First-principles data

LiCuSc$_{2}$Te$_{4}$ (lithium copper scandium telluride) (space group I-42m)
functional: optB88-vdW
remark: without LO-TO splitting
highest zone-center phonon frequency: 299 cm⁻¹

CaCd2Sb2 (space group P-3m1), at 8 GPa
functional: DFT (r2SCAN)
lattice constant a: 4.500 Å
lattice constant c: 7.211 Å
density: 6.676 g/cm³
mean distance to the nearest neighbour: 2.851 Å
shortest distance from Cd to its first shell of neighbours: 2.794 Å
longest distance from Cd to its first shell of neighbours: 3.194 Å
experiment: CaCd2Sb2 (P-3m1) at ambient pressure: a = 4.649, c = 7.597 Å (diffraction)

PbSn$_{5}$Te$_{6}$ (lead tin telluride) (space group C2/m)
functional: MACE-MPA-0 (machine-learned potential)
formation energy: -0.33 eV per atom

Cd$_{3}$MgS$_{2}$Te$_{2}$ (space group R3m)
functional: hybrid DFT (HSE06)
calculated smallest direct gap: 0.996 eV
hole mass (harmonic mean over directions): 0.335 m_e